Computed values

| Compound | Symmetry | Case | Theory | Cell volume per atom [A^3/atom] | lab value |
|---|---|---|---|---|---|
| Mo | Im-3m | at 4 GPa | DFT (PBE) | 15.5 | Mo (Im-3m) at ambient pressure: volume = 15.57 Å³/atom (diffraction) |
| w-BN | P63mc | -1.5% biaxial strain in the (0001) plane | PET-MAD-S 1.6 (machine-learned potential) | 5.7 | unstrained BN (F-43m): volume = 5.91 Å³/atom (diffraction) |
| alpha-Sn | Fd-3m | - | r2SCAN+rVV10 | 34.9 | volume = 34.19 Å³/atom (diffraction) |
| cassiterite (O2Sn) | - | -1% biaxial strain in the (001) plane | MACE-MPA-0 (machine-learned potential) | 12.4 | unstrained O2Sn (P42/mnm): volume = 11.91 Å³/atom (diffraction) |
| monoclinic Co3Ni2Si10 | C2/m | - | DFT (PBEsol) | 12.6 | - |
| IrV3O6 | R3m | - | PET-OMAD-S (machine-learned potential) | 19.8 | - |
| MnPS3 | C2/m | +1% biaxial strain in the (001) plane | rev-vdW-DF2 | 20.2 | - |
| hexagonal N2WZr | P-6m2 | at 4 GPa | r2SCAN meta-GGA | 10.9 | - |
| monoclinic Au2CuInSn4 | P2/m | +1.5% uniaxial strain along [100] | MACE-MPA-0 (machine-learned potential) | 24.5 | - |
| trigonal GeSb2Sc2Se7 | P-3m1 | - | vdW-DF-C09 | 25.1 | - |
| orthorhombic MoTaTi | Imma | - | DFT (PBEsol) | 16.5 | - |
| pyrochlore Lu2O7Ti2 | - | - | MACE-MPA-0 (machine-learned potential) | 11.5 | - |